Computed values

With DFT-PBEsol, we obtain for ZnAg5Sb2 [Cm] (middle pair) a N(E) within ~0.4 eV of EF of 0.317 states/eV per atom.

Calculations on Cs2TiF6 [P-3m1] with DFT-PBEsol yield an average electronic part of the relative permittivity of 2.483, a n∞ (orientational average) of 1.576 and an optical anisotropy Δn (ne − no) of -0.033.

Calculations on intermetallic ThCu2 [No. 191] with r²SCAN+SOC yield a N(E) within ~0.2 eV of EF of 0.681 states/eV per atom and an average vF of 4.009 10⁵ m/s.

With PET-OMat-S (machine-learned potential), we obtain for Pb substituting for Al in Al4As3P [P-43m] (1 in 16) a substitutional energy of 1.88 eV.

With DFT-PBE, we obtain for the (100) surface of V3B2 [P4/mbm] (11.5 Å film) a vacuum work function of 4.10 eV.

With DFT-PBEsol, we obtain for the (100) surface of intermetallic BaPb [No. 63] (slab thickness = 5.3 Å) a N(E) within ~0.2 eV of EF of 1.434 states/eV per atom.

Calculations on Al3AsP2O12 [C2] with DFT-PBEsol (remark: doubtful) yield a directional harmonic mean hole mass ⟨1/mh*⟩⁻¹ of 4.636 mₑ.

Calculations on intermetallic RuNiAl2 [No. 123] with DFT-PBEsol yield a K0 of 192 GPa.

Calculations on the (001) surface of ordered Hf0.5Ti0.5O2 [No. 4] (slab thickness = 10.1 Å) with DFT-PBEsol yield a computed minimum direct band gap of 2.657 eV.

Calculations on SrCaCd2 [Fm-3m] with DFT-PBE yield a ΔHf of -0.34 eV atom⁻¹.

With DFT-PBE, we obtain for ordered SrHf0.5Zr0.5O3 [No. 12] an average distance from Zr to its 6 nearest neighbors of 2.109 Å and an average distance from Hf to its 6 nearest neighbors of 2.090 Å.

With DFT-PBE, we obtain for Pb substituting for Al in B20 PtAl [P213] (1 in 16) a N(E) within ~0.4 eV of EF of 0.134 states/eV per atom.

With DFT-PBEsol, we obtain for TlTiPSe5 [C2/m] (remark: doubtful) a directional harmonic mean hole mass ⟨1/mh*⟩⁻¹ of 1.120 mₑ.

With PET-OMat-S (machine-learned potential), we obtain for P_Nb^{0} in niobium phosphide (NbP) [No. 109] (36-atom supercell, P-rich conditions) a defect formation enthalpy ΔHf of 1.44 eV.

Calculations on V_Ga^{0} in ordered In0.75Ga0.25Se [No. 156] (32-atom simulation cell, with respect to the elemental phases) with PBE+D3(BJ) (remark: doubtful) yield a defect formation enthalpy ΔHf of 2.14 eV.

With rev-vdW-DF2, we obtain for V_B^{0} in AlB2N3 [No. 8] (36-atom simulation cell) (remark: doubtful: the moment doesn't fit the electron count, so bands are partly filled on this k-mesh) a total spin moment ms of the cell of 0.599 Bohr magnetons and a maximum atom-resolved spin moment of 0.308 Bohr magnetons.

Calculations on triiron silicide (Fe3Si) [No. 225] with DFT-PBEsol yield an average vF of 2.268 10⁵ m/s and a maximum atom-resolved spin moment of 2.468 Bohr magnetons. In the lab, it shows an ordered moment of 2.2 μB (DO3, for Fe, Fe [B] site, 8 Fe neighbours).

With PET-MAD-S 1.6+D3(BJ) (machine-learned potential), we obtain for ordered Hf0.5Zr0.5Cl4 [No. 3] a K0 of 12 GPa.

Calculations on H_i^{0} in GeSi2N4 [No. 122] (28-atom simulation cell) with DFT-PBE yield a largest atomic shift in the host crystal of 0.233 Å.

With PBE+D3(BJ), we obtain for the sodium lithium cadmium chloride Na2Li4CdCl8 [No. 139] (remark: doubtful) a directional harmonic mean hole mass ⟨1/mh*⟩⁻¹ of 1.792 mₑ.

With DFT-PBEsol, we obtain for the (010) surface of yttrium scandium indium nitride YScIn2N4 [No. 8] (slab thickness = 8.3 Å) an electron affinity (EA) of 3.85 eV.

With PET-OMat-S (machine-learned potential), we obtain for the (11-20) surface of delafossite silver indium oxide [No. 166] (slab thickness = 4.9 Å) an E_surf of 0.84 J/m^2.

With DFT-PBEsol, we obtain for a neutral Re vacancy (site 2 of 2) in ZrRe2 [P63/mmc] (36-atom cell) a N(E) within ~0.4 eV of EF of 0.933 states/eV per atom.

Calculations on rock-salt nickel(II) oxide with DFT-PBEsol (remark: doubtful) yield a maximum atom-resolved spin moment of 0.919 Bohr magnetons. As measured, it has an ordered moment of 2 μB (for Ni, bulk).

Calculations on β-AgMgSb [No. 129] with PBE+D3 yield a computed electronic band gap of 0.00 eV. In the lab, AgMgSb (I-4c2) shows a band gap of 0.16 eV (estimate from experiment).

Calculations on V_Hf^{0} (next to 2 C and 4 N) in Hf3ZrCN3 [No. 107] (32-atom simulation cell, with respect to the elemental phases) with DFT-PBE yield a defect formation enthalpy ΔHf of 3.88 eV.

With HSE06@PBE, we obtain for the (110) surface of chalcopyrite-type LiPN2 (slab thickness = 6.4 Å) a computed minimum direct band gap of 4.700 eV.

With PBEsol+D3, we obtain for Bi_Te in TlGaSeTe [No. 160] (1 of 7 replaced) (remark: doubtful: it includes the strain energy of another functional's geometry) a substitutional energy of 0.82 eV.

With DFT-PBE, we obtain for ordered Rb0.5Na0.5Cl0.5I0.5 [No. 99] a computed minimum direct band gap of 3.830 eV.

Calculations on H2YGaO4 [No. 6] with DFT-PBE yield a low-frequency dielectric constant of 19.3.

With HSEsol, we obtain for the (110) surface of cubic cadmium sulphide [No. 216] (slab thickness = 12.4 Å) a computed minimum direct band gap of 2.359 eV. Experimentally, bulk CdS (sphalerite, F-43m) has a band gap of 2.42 eV (298 K).

With r²SCAN0, we obtain for the lithium scandium sulfide LiScS2 [No. 156] a computed maximum gap around the Fermi energy of 2.554 eV and a computed HOMO-LUMO gap of 2.554 eV.